DFT (PBEsol) run on strontium lead hafnium oxide SrPbHf2O6 (space group Imm2, no. 44) (remark: without LO-TO splitting) finished: highest zone-center phonon frequency = 797 cm-1
DFT (r2SCAN) run on D019 Fe3Sn (space group P63/mmc) finished: lowest optical phonon at the zone centre (negative if imaginary) = 102.1 cm⁻¹
DFT (PBEsol) run on lanthanum silicide La5Si (space group Cmmm, no. 65) finished: volume = 29.5 Å³/atom
WC run on RuCu4Al3 intermetallic (space group P3m1, no. 156) finished: density of states within about 0.2 eV of the Fermi level = 0.461 states/eV per atom
DFT (r2SCAN) run on ZnAgIn intermetallic (space group P4/nmm, no. 129), on the lattice of AuAgIn finished: density of states within about 0.2 eV of the Fermi level = 0.245 states/eV per atom, Drude plasma energy (mean over directions) = 7.422 eV, Drude plasma energy (in the basal plane) = 7.992 eV, Drude plasma energy (along c) = 6.125 eV, resistivity times mean free path, ρλ (mean over directions) = 11.64 10⁻¹⁶ Ω m², resistivity times mean free path, ρλ (in the basal plane) = 10.06 10⁻¹⁶ Ω m²
r2SCAN+D3(BJ) run on LuAgOS (space group Cmme, no. 67) (remark: doubtful) finished: hole mass (harmonic mean over directions) = 0.665 m_e
DFT (r2SCAN) run on Al3NPAs (space group P3m1, no. 156), +0.5% biaxial strain in the (11-20) plane (remark: without LO-TO splitting) finished: highest zone-center phonon frequency = 688 cm-1
DFT (r2SCAN) run on ScZrMn4 intermetallic (space group F-43m, no. 216) (remark: doubtful: the cells may be in different spin or electronic states, so their differences needn't come from the stated change) finished: net magnetic moment = 1.80 μB/atom
DFT (PBEsol) run on Ca3Pt2Au intermetallic (space group P4/mmm, no. 123) finished: lowest optical phonon at the zone centre (negative if imaginary) = 55.00 cm⁻¹
MACE-MPA-0 (machine-learned potential) run on ZrFe4Au intermetallic (space group F-43m, no. 216) (remark: without LO-TO splitting) finished: highest zone-center phonon frequency = 220 cm-1
vdW-DF-cx run on Ca2VO3 (space group Immm), +0.8% uniaxial strain along [010] finished: net magnetic moment = 0.00 μB/atom
DFT (PBEsol) run on RbC2O2 (space group C2/m, no. 12), on the lattice of CsC2O2 finished: calculated smallest direct gap = 2.784 eV
DSH run on ordered Zn0.25Cd0.75O2 (space group R-3, no. 148) (remark: doubtful: the step to a band edge, which was taken from another method's bands, may not hold here) finished: calculated band gap = 4.68 eV
r2SCAN+rVV10 run on TiSiC2 (space group P63mc, no. 186) (remark: doubtful: it includes the strain energy of another functional's geometry) finished: formation energy = -0.25 eV/atom
DFT (r2SCAN) run on Zr4Cu3PdAl4 (space group P2/m) finished: density of states within about 0.4 eV of the Fermi level = 0.577 states/eV per atom, spin polarisation near the Fermi level = 4.28 %, highest zone-centre vibration of the computed cell = 427.7 cm⁻¹, largest spin moment on one atom = 0.724 μB
DFT (PBEsol) run on Nb2TaMo intermetallic (space group C2/m, no. 12), on the lattice of Nb2WMo finished: phonon-limited resistivity at 300 K = 10.7 μΩ cm
DFT (PBEsol) run on MgZr3Ti2 intermetallic (space group P4/mmm, no. 123) finished: elastic constant C33 = 125.9 GPa, elastic constant C44 = 50.80 GPa, Drude plasma energy (mean over directions) = 3.983 eV, Drude plasma energy (in the basal plane) = 4.481 eV, Drude plasma energy (along c) = 2.725 eV, resistivity times mean free path, ρλ (mean over directions) = 11.26 10⁻¹⁶ Ω m²
DFT (r2SCAN) run on AlB2-type MgB2 finished: formation energy = -0.18 eV/atom; vs lab value: formation enthalpy = -13.3 kcal/mol, or -0.192 eV/atom (298 K)
HISS run on Pt3Ag2Cu intermetallic (space group P-3m1, no. 164) finished: volume = 15.2 Å³/atom
hybrid DFT (HSE06) run on TiRhCo2 intermetallic (space group I4/mmm, no. 139), at 4.5 GPa finished: calculated band gap = 0.00 eV
hybrid DFT (HSE06) run on PbMg4S3Se2 (space group C2/m) (remark: doubtful: it includes the strain energy of another functional's geometry) finished: formation energy = -1.27 eV/atom
N12 run on HgSc2Se2Te2 (space group C2) finished: volume = 32.9 Å³/atom
DFT (r2SCAN) run on hafnium tantalum niobium carbide Hf3Ta2NbC6 (space group P-3m1, no. 164), on the lattice of Ti3Ta2NbC6 finished: resistivity from phonons at 300 K (in the basal plane) = 13.06 μΩ cm, resistivity from phonons at 300 K (along c) = 11.93 μΩ cm, electron-phonon coupling constant λ = 0.477, electrons' mean free path at 300 K = 8.520 nm
DFT (r2SCAN) run on strontium zinc oxide SrZnO2 (space group P3121, no. 152) finished: calculated smallest direct gap = 2.754 eV; vs lab value: SrZnO2 (Pnma): band gap = 3.95 eV (nanostructure, optical absorption edge)
PBEsol+D3(BJ) run on barium tin lead oxide Ba2SnPbO6 (space group C2/m, no. 12), -1% uniaxial strain along [100] finished: energy relative to the unstrained cell = 0.819 meV/atom, uniaxial stress, positive in tension = -1.786 GPa
r2SCAN+SOC run on Ba5Ga intermetallic (space group P4/mmm, no. 123) finished: density of states within about 0.4 eV of the Fermi level = 1.333 states/eV per atom
hybrid DFT (HSE06) run on rutile HfO2 (space group P42/mnm, no. 136), +2% biaxial strain in the (001) plane finished: calculated smallest direct gap = 5.470 eV; vs lab value: unstrained HfO2 (monoclinic, P21/c): smallest direct gap = 5.61 eV (powder, 300 K, diffuse reflectance)
hybrid DFT (HSE06) run on HZnOF (space group Pnma, no. 62) finished: calculated smallest direct gap = 4.761 eV
hybrid DFT (HSE06) run on Rh2AuAl intermetallic (space group P4/mmm, no. 123) finished: lowest optical phonon at the zone centre (negative if imaginary) = 81.81 cm⁻¹
PBEsol+D3(BJ) run on ordered Al0.75Ga0.25P (space group Amm2, no. 38) finished: energy of mixing from AlP and GaP in the P42/mnm structure = 2.669 meV/atom
DFT (r2SCAN) run on Li2BeSnSe4 (space group I-4) finished: static dielectric constant = 8.1
DFT (r2SCAN) run on Ti3Pt intermetallic (space group Pm-3n, no. 223) (remark: without LO-TO splitting) finished: highest zone-center phonon frequency = 308 cm-1